{"compound": "V5Pt3N", "space_group": "P63/mcm, hexagonal", "method": "r2SCAN", "formation energy per atom [eV/atom]": -0.70}
{"compound": "Li4CuCl5", "space_group": "P2/m, monoclinic", "method": "HSE06", "calculated E_gap [eV]": 4.39}
{"compound": "K2AgP", "space_group": "Cmcm", "method": "r2SCAN", "crystallographic density D_x [g/cc]": 3.21, "ΔE vs. competing phases [meV atom⁻¹]": -42, "cohesive energy (E_coh) [eV/atom]": 2.44}
{"compound": "CsCoFeO4", "space_group": "I-4, tetragonal", "method": "HSE06", "magnetization M [μB/atom]": 0.00}
{"compound": "LiBeTaO4", "space_group": "I-4, tetragonal", "method": "PBE", "formation energy per atom [eV/atom]": -2.61}
{"compound": "ZnAl2Sb2Te", "space_group": "Imm2, orthorhombic", "method": "HSEsol", "average volume per atom [Å³/atom]": 28.5}
{"compound": "Th3Sc", "space_group": "Pm-3m", "method": "r2SCAN", "formation energy per atom [eV/atom]": 0.06}
{"compound": "Hf6NiAl2", "space_group": "P-62m", "method": "r2SCAN", "formation energy per atom [eV/atom]": -0.37}
{"compound": "Tl3MnFeS4", "space_group": "Cmm2, orthorhombic", "method": "r2SCAN", "average volume per atom [Å³/atom]": 26.1}
{"compound": "FeCo2RhIr4", "space_group": "I4/mmm", "method": "r2SCAN", "crystallographic density D_x [g/cc]": 16.42, "ΔE vs. competing phases [meV atom⁻¹]": 65, "cohesive energy (E_coh) [eV/atom]": 6.01, "DOS(E_F) [per eV per atom]": 0.85}
{"compound": "Ba2OCl2", "space_group": "Ibam, orthorhombic", "method": "r2SCAN+rVV10", "formation energy per atom [eV/atom]": -2.99}
{"compound": "RbFeO2", "space_group": "P63/mmc", "method": "r2SCAN", "average volume per atom [Å³/atom]": 19.3, "observed": "RbFeO2 (Pbca): volume 16.86 Å³/atom (298 K, diffraction)"}